PET-MAD-S 1.6 (machine-learned potential) run on ZnGePSb (Pmm2, #25) finished: volume = 24.0 Å³ per atom
SevenNet-l3i5 (machine-learned potential) run on HfZrCN (R3m, #160), +3% (0001) biaxial strain finished: energy relative to the unstrained cell = 29.84 meV/atom, mean in-plane stress, positive in tension = 12.31 GPa
PBE+D3 run on gallium aluminum oxide (GaAlO₃) (Cm, #8), under uniaxial strain of +1.6% in the [001] direction finished: calculated smallest direct gap = 3.350 eV [experiment: GaAlO3 (alloy, R-3c): band gap = 6.45 eV (film, XPS energy-loss onset)]
SevenNet-l3i5 (machine-learned potential) run on 2H-SiC (P63mc), -1.5% uniaxial strain along [11-20] (remark: without LO-TO splitting) finished: top optical phonon = 791 cm⁻¹ [experiment: unstrained SiC (3-layer polytype, F-43m): highest zone-centre phonon = 795 cm⁻¹ (Raman)]
PBE run on Tm-Co-Al compound Tm₃CoAl₅ (R-3, #148) finished: energy of formation = -0.37 eV per atom
LDA run on TaWSe₂Te₂ (P-6m2, #187), +1.5% (0001) biaxial strain finished: density of states within about 0.2 eV of the Fermi level = 0.792 states/eV per atom
PBEsol run on yttrium scandium aluminum nitride (YSc₄AlN₆) (P4mm, #99) (remark: doubtful: the average over energy may be far from the value at the Fermi level itself, and can even change the other way) finished: density of states within about 0.4 eV of the Fermi level = 0.036 states/eV per atom
PBEsol run on niobium vanadium oxide (NbVO₄) (I4₁md, #109) finished: volume = 10.8 Å³ per atom
PBE run on Pd2Co3 (I4/mmm) finished: density = 10.13 g/cm³, mean distance to the nearest neighbour = 2.531 Å, lattice constant a = 2.668 Å, lattice constant c = 17.94 Å, mean distance from the Co site to its 12 nearest neighbours = 2.569 Å
PBE run on Be-Mn-Au-Ag compound Be₃MnAu₃Ag (R3, #146) finished: net moment = 0.00 μB per atom
MACE-MPA-0 (machine-learned potential) run on Fe-Ru-Co-Ni compound FeRuCo₃Ni₃ (P-4m2, #115), under uniaxial strain of +1% in the [100] direction finished: energy relative to the unstrained cell = 0.611 meV/atom, uniaxial stress, positive in tension = 1.736 GPa
PBE+D3(BJ) run on SbB5N6 (Amm2) (remark: doubtful) finished: density of states within about 0.4 eV of the Fermi level = 0.233 states/eV per atom
PBEsol run on ordered Ge₀.₅Sn₀.₅PbC (Imm2, #44) finished: volume = 21.3 Å³ per atom
WC run on ordered ZnS₀.₆Se₀.₂Te₀.₂ (Imm2, #44), -1.5% (001) biaxial strain finished: volume = 21.0 Å³ per atom
PBE run on iron diiodide, two-dimensional (2D) nanosheet finished: net moment = 1.33 μB per atom
r2SCAN run on WC-type hafnium monosulfide (P-6m2, #187) finished: lowest optical phonon at the zone centre (negative if imaginary) = 301.5 cm⁻¹
PBEsol run on ordered Ge₀.₅Si₀.₅O₂ (P6₃, #173), under uniaxial strain of +3% in the [0001] direction finished: hole mass (harmonic mean over directions) = 2.088 m_e, energy relative to the unstrained cell = 8.149 meV/atom, uniaxial stress, positive in tension = 5.402 GPa
LDA run on ε-niobium(III) nitride (P6₃/mmc, #194), initially P63/mmc, polymorph 1 finished: density of states within about 0.2 eV of the Fermi level = 0.687 states/eV per atom
WC run on ordered Sn₀.₇₅Si₀.₂₅O₂ (Pmmm, #47), 0% unlike-species pairs, Pmmm ordering (remark: doubtful: it includes the strain energy of another functional's geometry) finished: energy relative to the Immm order = 64.70 meV/atom
PBE run on CsPbI3 (P4/mbm) finished: lattice constant a = 8.838 Å, lattice constant c = 6.510 Å, density = 4.707 g/cm³, mean distance to the nearest neighbour = 3.387 Å, shortest distance from I to its first shell of neighbours = 3.229 Å, longest distance from I to its first shell of neighbours = 3.255 Å [experiment: a = 8.827, c = 6.299 Å (β, tetragonal perovskite, high-temperature phase)]
PBE run on lithium magnesium indium oxide (LiMg₆InO₈) (P4/mmm, #123), +0.75% (110) biaxial strain finished: lattice constant a = 4.314 Å, lattice constant c = 8.746 Å, density = 4.036 g/cm³, mean distance to the nearest neighbour = 2.100 Å, shortest distance from Mg to its first shell of neighbours = 2.011 Å, longest distance from Mg to its first shell of neighbours = 2.362 Å
PBE run on scandium niobium boride (ScNbB₂) (Pmc2₁, #26) finished: density of states within about 0.4 eV of the Fermi level = 0.531 states/eV per atom
PBEsol run on ordered In₀.₅Al₀.₅P₀.₅Sb₀.₅ (Pmm2, #25), at 2 gigapascals finished: calculated band gap = 0.00 eV
GFN1-xTB (tight binding) run on TaSi₄C₂Ge₃ (R3m, #160) finished: density of states within about 0.2 eV of the Fermi level = 0.404 states/eV per atom